Computed values

LDA run on ordered Ga₀.₇₅Al₀.₂₅N (P3m1), +0.5% (0001) biaxial strain finished: cell length a = 3.156 Å, unit-cell edge length c = 10.18 Å, density = 5.526 g/cm^3, mean distance to the closest neighbouring atom = 1.916 Å, min. Ga–1NN distance = 1.928 Å, largest Ga–ligand distance in the first coordination shell = 1.945 Å
r²SCAN run on Sn₄Ge₄SeTe₇ (Cm), -1.5% (100) biaxial strain finished: cell length a = 30.73 Å, b lattice parameter = 4.243 Å, unit-cell edge length c = 7.392 Å, density = 6.005 g/cm^3, mean distance to the closest neighbouring atom = 2.819 Å, min. Se–1NN distance = 2.574 Å
GGA-PBEsol run on In₃GaAl₂Sb₆ (indium gallium aluminum antimonide) (Cm), -1.2% [100] uniaxial strain finished: cell length a = 14.68 Å, b lattice parameter = 4.493 Å, unit-cell edge length c = 12.68 Å, density = 5.251 g/cm^3, mean distance to the closest neighbouring atom = 2.692 Å, min. In–1NN distance = 2.776 Å
GGA-PBE run on rock salt magnesium selenide finished: cell length a = 5.504 Å, density = 4.113 g/cm^3, mean distance to the closest neighbouring atom = 2.752 Å; vs measured: a = 5.45 Å (rock-salt, 298 K), density = 4.21 g/cm³ (rock salt)
GGA-PBE run on FeAg₃InAl₅ intermetallic (P3m1) finished: cell length a = 4.349 Å, unit-cell edge length c = 10.80 Å
GGA-PBEsol run on Ni₂AgCuAl₂ intermetallic (Amm2) finished: cell length a = 4.024 Å, b lattice parameter = 5.203 Å, unit-cell edge length c = 8.552 Å, density = 6.357 g/cm^3, mean distance to the closest neighbouring atom = 2.420 Å, min. Al–1NN distance = 2.387 Å
r²SCAN run on BeZn₃S₄ (beryllium zinc sulfide) (P3m1), -2% (112̄0) biaxial strain finished: cell length a = 3.675 Å, unit-cell edge length c = 12.01 Å, density = 3.870 g/cm^3, mean distance to the closest neighbouring atom = 2.223 Å, min. Be–1NN distance = 2.079 Å, largest Be–ligand distance in the first coordination shell = 2.242 Å
GGA-PBEsol run on Ni2CuSn (Ama2), -2.4% biaxial strain in the (001) plane finished: cell length a = 4.138 Å, b lattice parameter = 8.995 Å, unit-cell edge length c = 5.400 Å, density = 9.903 g/cm^3, mean distance to the closest neighbouring atom = 2.522 Å, min. Cu–1NN distance = 2.490 Å
r²SCAN run on Ba₃Al₂Si₂ (barium aluminum silicide) (Immm), -0.5% (001) biaxial strain finished: cell length a = 4.284 Å, b lattice parameter = 5.115 Å, unit-cell edge length c = 20.02 Å, density = 3.952 g/cm^3, mean distance to the closest neighbouring atom = 2.960 Å, min. Al–1NN distance = 2.538 Å; vs measured: Ba3Al2Si2 (Immm): a = 4.204, b = 5.081, c = 19.57 Å (diffraction, on the paper's own axes)
GGA-PBE run on Cu₅Co₃ intermetallic (P6̄m2) finished: cell length a = 4.047 Å, unit-cell edge length c = 7.113 Å, density = 8.140 g/cm^3, mean distance to the closest neighbouring atom = 2.320 Å, min. Co–1NN distance = 2.250 Å, largest Co–ligand distance in the first coordination shell = 2.641 Å
GGA-PBE run on RhPt₂ intermetallic (P3̄m1), +2.25% (0001) biaxial strain finished: cell length a = 2.840 Å, unit-cell edge length c = 6.652 Å, density = 17.63 g/cm^3, mean distance to the closest neighbouring atom = 2.732 Å, min. Rh–1NN distance = 2.732 Å, largest Rh–ligand distance in the first coordination shell = 2.840 Å
GGA-PBEsol run on μ-Nb₇Co₆, -0.5% [0001] uniaxial strain finished: cell length a = 4.920 Å, unit-cell edge length c = 25.61 Å, density = 9.315 g/cm^3, mean distance to the closest neighbouring atom = 2.509 Å, min. Nb–1NN distance = 2.481 Å, largest Nb–ligand distance in the first coordination shell = 3.121 Å
r2SCAN+D3(BJ) run on ZrSn₂S₆ (zirconium tin sulfide) (C2/m), -1.5% (001) biaxial strain finished: cell length a = 18.85 Å, b lattice parameter = 3.602 Å, unit-cell edge length c = 5.984 Å, density = 4.260 g/cm^3, mean distance to the closest neighbouring atom = 2.546 Å, min. S–1NN distance = 2.542 Å
GGA-PBEsol run on HfMoSi (hafnium molybdenum silicide) (Pnma) finished: cell length a = 6.902 Å, b lattice parameter = 3.455 Å, unit-cell edge length c = 8.136 Å, density = 10.36 g/cm^3, mean distance to the closest neighbouring atom = 2.566 Å, min. Hf–1NN distance = 2.709 Å
GGA-PBE run on Zn₂CdGa₂GeO₈ (Cm), -1% [010] uniaxial strain finished: cell length a = 17.73 Å, b lattice parameter = 3.167 Å, unit-cell edge length c = 5.837 Å, density = 5.928 g/cm^3, mean distance to the closest neighbouring atom = 1.970 Å, min. Ga–1NN distance = 1.863 Å
GGA-PBE run on TiCoNiSi₆ (titanium cobalt nickel silicide) (P3m1) finished: cell length a = 3.691 Å, unit-cell edge length c = 10.86 Å, density = 4.330 g/cm^3, mean distance to the closest neighbouring atom = 2.336 Å, min. Ti–1NN distance = 2.611 Å, largest Ti–ligand distance in the first coordination shell = 2.846 Å